DFT results

According to GFN1-xTB (tight binding), AlB7N8 [Fmm2] (at 1 GPa) (remark: doubtful) has a mh* (harmonic average over directions) of 1.024 mₑ.
According to PET-OMat-S (machine-learned potential), Fe2GaN [P21] (+1% biaxial strain in the (010) plane) has a cell volume per atom of 11 A^3/atom.
At the r²SCAN+rVV10 level, rhombohedral MoAsBr [R3m] (remark: without LO-TO splitting) shows a highest-frequency Γ mode without LO–TO splitting of 315 1/cm.
According to PBE, a freestanding sheet of Cu3GeSe4 (remark: doubtful) has an E_vac − EF of 4.9 eV.
At the PET-MAD-S 1.6 (machine-learned potential) level, orthorhombic Cd3Mg5 [Pmm2] (remark: without LO-TO splitting) shows a highest-frequency Γ mode without LO–TO splitting of 274 1/cm.
According to TPSS, AgBi3 [Cmmm] has an electronic density of states near the Fermi level (within about 0.2 eV) of 0.548 states/eV per atom and a Fermi-surface average of vF of 7.814 10⁵ m/s.
At the PBE level, monoclinic NiPdGe2Co4O8 [C2/m] shows an electronic density of states near the Fermi level (within about 0.4 eV) of 0.287 states/eV per atom and an electron spin polarization in an energy window around EF of -2.47 %.
In the lab, unstrained MgO (Fm-3m) shows a volume of 9.34 Å³/atom (296 K, diffraction). At the r2SCAN level, B4 MgO (+0.8% [0001] uniaxial strain) shows a cell volume per atom of 12 A^3/atom.